* cubic CeOs4P12 (No. 204): LDA formation energy per atom -0.72 eV/atom
* kieserite-type FeSO4·H2O: r²SCAN, Reuss's bound, as under hydrostatic pressure compression modulus 46 GPa; vs experiment: bulk modulus 45.2 GPa (high-pressure XRD)
* orthorhombic Y211 (No. 62): r²SCAN, with HSE06's ε∞ static dielectric constant 17.6; vs experiment: static permittivity 9.4 (ceramic, microwave frequency)
* Co2Al5 (P63/mmc): revTPSS net spin moment 0.00 μ_B/atom
* A15 trichromium silicide: LAK compression modulus 105 GPa
* β-lithium aluminide (No. 227): r2SCAN formation energy per atom -0.20 eV/atom; vs experiment: formation enthalpy -48.6 kJ/mol (experimental value quoted from Barin's thermochemical tables)
* L12 scandium trialuminide: PBEsol compression modulus 92 GPa; vs experiment: bulk modulus 91.5 GPa (L12 ordered cubic, 298 K)
* alpha-quartz germanium dioxide: HSE06+D3 volume 13.4 Å³ per atom; vs experiment: volume 13.54 Å³/atom (298 K, diffraction)
* L12 ScPt3 (No. 221): LAK net spin moment 0.06 μ_B/atom
* tetragonal copper(II) metaarsenite (No. 135): optB86b-vdW elastic stiffness constant C33 142 GPa, elastic stiffness constant C44 7.6 GPa, elastic stiffness constant C66 24.3 GPa
* RbFeMo2O8 (P-3m1): revTPSS local spin moment on Fe 3.84 μB; vs experiment: RbFeMo2O8 (P-3): ordered moment 3.9 μB (for Fe)
* CdSiP2 (I-42d): LDA (remark: without LO-TO splitting) top zone-centre optical mode 482 cm⁻¹
* CoF2 (P42/mnm): BLYP formation energy per atom -1.90 eV/atom; vs experiment: formation enthalpy -692 kJ/mol (298 K, thermochemical tables)
* B2 thallium bromide: AM05 volume 31.3 Å³ per atom; vs experiment: volume 31.52 Å³/atom (diffraction)
* Ru2TiSi (Fm-3m): vdW-DF-cx lattice parameter along the a axis 5.950 Å; vs experiment: a = 5.96 Å (L2_1, powder, XRD Rietveld refinement)
* LiH (Fm-3m): AM05 vL 10.6 km/s, transverse sound velocity 7.26 km/s, Debye temperature 1175 K; vs experiment: longitudinal speed of sound 10.05 km/s (polycrystal, 298 K, 7Li isotope, ultrasound), transverse speed of sound 6.83 km/s (polycrystal, 298 K, 7Li isotope, Voigt average of single-crystal constants, ultrasound), Debye temperature 936 K (0 to 298 K, calorimetric, average over temperature range)
* hexagonal yttrium manganite (No. 185): r²SCANh local spin moment on Mn 3.23 μB; vs experiment: ordered moment 3.09 μB (for Mn, at 1.5 K, by neutron diffraction, on a powder)
* rock salt ytterbium monosulfide: r²SCAN+D4 Γ-point TO mode frequency 232 cm⁻¹; vs experiment: zone-centre TO phonon 195 cm⁻¹ (300 K)
* AlB2-type scandium diboride: PET-OMATPES (a learned potential that was trained on r²SCAN), at its own relaxed structure and not DFT's volume 10.1 Å³ per atom; vs experiment: volume 10.08 Å³/atom (diffraction)
* hexagonal NbAu2 (No. 191): B3LYP lattice parameter along the a axis 4.751 Å, unit-cell parameter c 2.759 Å; vs experiment: a = 4.63, c = 2.73 Å (diffraction)
* EuCdGeSe4 (Ama2): HSEsol (remark: in its own antiferromagnetic order) net spin moment 0.00 μ_B/atom
* α-phosphorus sesquisulfide (No. 62): r²SCAN+D4 volume 24.8 Å³ per atom; vs experiment: volume 24.29 Å³/atom (diffraction)
* tetragonal Na3WO4Cl (No. 129): LAK volume 16.1 Å³ per atom; vs experiment: volume 16.83 Å³/atom (293 K, diffraction)
* orthorhombic ZrPd (No. 63): r2SCAN formation energy per atom -0.68 eV/atom; vs experiment: ZrPd (Cm): formation enthalpy -122.6 kJ/mol (high-temperature mixing calorimetry at 1400 K)
* tetragonal Heusler Rh2FeSn: revPBE+D3 formation energy per atom -0.34 eV/atom
* AlB2-type hafnium diboride: PBE+D3 compression modulus 261 GPa; vs experiment: bulk modulus 222 GPa
* Heusler Co2MnGe: HSE06 local spin moment on Co 1.69 μB, local spin moment on Mn 3.87 μB; vs experiment: ordered moment 0.75 μB (for Co, spin moment, neutron scattering), ordered moment 3.61 μB (for Mn, spin moment, neutron scattering)
* tetragonal EuPd2Si2 (No. 139): LDA (remark: in its own antiferromagnetic order) net spin moment 0.00 μ_B/atom
* cubic zirconia: PBE+D3 (remark: without LO-TO splitting) top zone-centre optical mode 563 cm⁻¹; vs experiment: ZrO2 (monoclinic, P21/c): highest zone-centre phonon 753 cm⁻¹ (powder, Raman spectroscopy)
* orthorhombic Mg10Si3O14(OH)4 (No. 34): BLYP formation energy per atom -2.57 eV/atom; vs experiment: Mg10Si3O14(OH)4 (superhydrous B, Pnnm): formation enthalpy -9328 kJ/mol, or -2.762 eV/atom (298 K, drop-solution calorimetry)
* NaFeO2 (Pna21): rev-vdW-DF2 local spin moment on Fe 3.20 μB; vs experiment: ordered moment 4.2 μB (β, for Fe, 290 K)
* full-Heusler Mn2VGa: HSEsol formation energy per atom -0.36 eV/atom